First-principles data

Calculations on Mo<sub>2</sub>PtAg in #25 (-2.4% [010] uniaxial strain) with LDA yield a longest Ag bond length in the first coordination shell of 2.847 Å and an average lateral strain of 0.682 %.
With SevenNet-0 (machine-learned potential), we obtain for CaCu5-type GdCu<sub>5</sub> (-1% [11-20] uniaxial strain) a V/N of 15.1 Å3/atom. Measurements on unstrained GdCu5 (P6/mmm) find a volume of 15.02 Å³/atom (diffraction).
With PET-MAD-S 1.6 (machine-learned potential), we obtain for ordered Hf<sub>0.4</sub>Ti<sub>0.6</sub>C in #166 (remark: without LO-TO splitting) a maximum zone-center phonon frequency (no LO-TO splitting) of 713 cm-1.
With PBE, we obtain for In<sub>6</sub>P<sub>5</sub>As in #21 a V/N of 26.9 Å3/atom.
Calculations on W3Ge2Si4 in Fmm2 (-1.6% biaxial strain in the (010) plane) with PET-MAD-S 1.6 (machine-learned potential) yield a V/N of 13.5 Å3/atom.
With PBE, we obtain for CoRu<sub>3</sub>Si<sub>8</sub> in #47 (in the CoNi<sub>3</sub>Si<sub>8</sub> lattice) a density of states N(E) averaged over approximately E<sub>F</sub> ± 0.4 eV of 0.436 states/eV per atom.
Calculations on Cu<sub>2</sub>Mn<sub>2</sub>AsSb in #99 (-2.4% [001] uniaxial strain) with PBEsol (remark: not the ground state) yield a V/N of 15.2 Å3/atom.
Calculations on MoRuSi in #216 with LDA (remark: doubtful) yield a density of states N(E) averaged over approximately E<sub>F</sub> ± 0.2 eV of 0.136 states/eV per atom.
Calculations on lanthanum lutetium oxide (LaLuO<sub>3</sub>) in #156 with PBEsol yield a formation energy per atom of -3.59 eV/atom.
With MACE-MPA-0 (machine-learned potential), we obtain for Ga<sub>2</sub>Al<sub>2</sub>PN<sub>3</sub> in #38 (ordered Amm2 structure) an E − E(Fmm2 ordering) of 25.62 meV atom⁻¹.
Calculations on RhCo<sub>4</sub>Ag in #174 with revPBE yield a net magnetic moment μ of 1.33 Bohr magnetons per atom.
Calculations on NiPd in #164 (-0.75% [1-100] uniaxial strain) with MEAM (force field) yield an energy difference ΔE with respect to the unstrained lattice of 0.474 meV atom⁻¹ and a uniaxial stress (+ tensile, − compressive) of -1.548 GPa.